When A-type lutetium oxide is calculated with DFT-PBE, the mean electron effective mass is 0.39 electron masses. We ran PET-MAD-S 1.6 (machine-learned potential) on In4AlGaAs4Sb2 (space group P3m1) (superlattice, 1/1 stacking) and found that its elastic constant C44 is 22.44 GPa, its Poisson's ratio (Hill average) is 0.292, its Vickers hardness (empirical estimate) is 3.871 GPa, its longitudinal speed of sound in a polycrystal is 4.053 km/s, its transverse speed of sound in a polycrystal is 2.198 km/s and its elastic Debye temperature is 238.6 K. When Li2SeO3 (space group Cc) is calculated with DFT-r2SCAN, the calculated band gap is 4.1 eV. When CdHgSTe (space group P3m1) is calculated with DFT (LDA), the volume is 29 Å³ per atom. When a sheet of InSe is calculated with PBE+D3(BJ), the ionization potential is 6.0 eV. When a nanosheet of MoSeTe (180°-twisted bilayer, Te-on-Mo stacking) is calculated with DFT-r2SCAN (remark: doubtful), the electron affinity is 4.9 eV. When TaMoW6 (space group R-3m) (2 + 2 superlattice) is calculated with EAM (force field), the volume is 16 Å³ per atom. When MnSSe (space group P2/m) is calculated with DFT (LDA), the calculated band gap is 0.0 eV. When HfZrCN (space group P3m1) is calculated with SCAN (remark: doubtful: it includes the strain energy of another functional's geometry), the formation energy is -1.4 eV per atom. We ran DFT-r2SCAN on PdNiTe4 (space group P2/m) and found that its density of states within about 0.4 eV of the Fermi level is 0.474 states/eV per atom. We ran DFT-HSE06 on a sheet of PbBi2Te4 (two layers, parallel, Te over a deeper Te) and found that its calculated band gap is 1.0 eV. When a nanosheet of WS2 (tungsten disulfide) (bilayer, 180° twist, S above a hollow site) is calculated with DFT (LDA), the ionization potential is 5.5 eV. We ran DFT-PBE on Pb2CSn (space group P63mc) and found that its density is 8.542 g/cm³, its mean distance to the nearest neighbour is 2.503 Å, its lattice constant a is 3.654 Å, its lattice constant c is 18.33 Å and its mean distance from Sn to its 4 nearest neighbours is 3.444 Å. When PbSiSnGe (space group Pm) (superlattice, 2/2 stacking) is calculated with PET-OMAD-S (machine-learned potential), the volume is 29 Å³ per atom. We ran DFT (LDA) on H2Cd2O2BrCl (space group P3m1) (superlattice, 3/3 stacking) and found that its mean electron effective mass is 0.26 electron masses. We ran rVV10 on ordered GeS0.5Se0.5 (space group Pmc21) and found that its formation energy is -0.3 eV per atom. When FeCoPt3PdNi2 (space group Pmm2) (2 + 2 superlattice) is calculated with DFT-PBE, the net magnetic moment is 1.0 μB per atom. When a nanosheet of BiSbSe2Te (bilayer, 0° twist, Se atop Se) is calculated with PBE+D3(BJ), the ionization potential is 5.4 eV. We ran PET-MAD-S 1.6 (machine-learned potential) on In4P2SbAs (space group Pmm2) (superlattice, 1/1 stacking) and found that its bulk modulus is 56 GPa. When GdGeSn (space group I-4m2) is calculated with DFT-PBE, the net magnetic moment is 2.3 μB per atom. We ran DFT-PBEsol on MoO3 (molybdenum trioxide) (space group P4/nmm) and found that its density is 4.271 g/cm³, its mean distance to the nearest neighbour is 1.800 Å, its lattice constant a is 5.260 Å, its lattice constant c is 4.045 Å and its mean distance from Mo to its 6 nearest neighbours is 1.933 Å. Experimentally, MoO3 (molybdite, Pnma) has a density of 4.71 g/cm³ (299 K, X-ray density). When HfCo2 (space group Fd-3m) is calculated with DFT (LDA), the volume is 12 Å³ per atom. Experimentally, it has a volume of 13.68 Å³/atom (diffraction). When Zn4Se2TeS (space group Pm) (superlattice, 1/1 stacking) is calculated with optB88-vdW, the volume is 25 Å³ per atom. When VGeO4 (space group P-421m) (2 + 2 superlattice) is calculated with DFT-PBEsol, the formation energy is -2.1 eV per atom. We ran DFT (LDA) on CaPbSn2F4I4 (space group P4mm) (1 + 1 superlattice) and found that its elastic constant C33 is 27.35 GPa, its elastic constant C44 is 15.02 GPa and its Poisson's ratio (Hill average) is 0.282. When a nanosheet of ordered In0.5Ga0.5Se (180°-twisted bilayer, Se-on-In stacking) is calculated with LDA (VWN), the calculated smallest direct gap is 1.007 eV. We ran PET-OMat-S (machine-learned potential) on YNiC2 (space group Amm2) and found that its formation energy is -0.4 eV per atom. We ran CHGNet 0.3.0 (machine-learned potential) on ordered ZnSe0.5S0.5 (space group P3m1) (superlattice, 4/4 stacking) and found that its volume is 22 Å³ per atom. When TiSeS (space group P3m1) (superlattice, 3/3 stacking) is calculated with PBE+D3(BJ), the calculated band gap is 0.0 eV. We ran SevenNet-l3i5 (machine-learned potential) on TaNbO4F2 (space group Pmmm) (superlattice, 3/3 stacking) and found that its volume is 16 Å³ per atom. When CrSiMo2N4 (space group P-3m1) (superlattice, 2/2 stacking) is calculated with DFT-PBE, the density of states within about 0.4 eV of the Fermi level is 0.477 states/eV per atom. When ordered NiP0.5As0.5 (space group P-6m2) is calculated with PET-OMat-S (machine-learned potential), the volume is 13 Å³ per atom.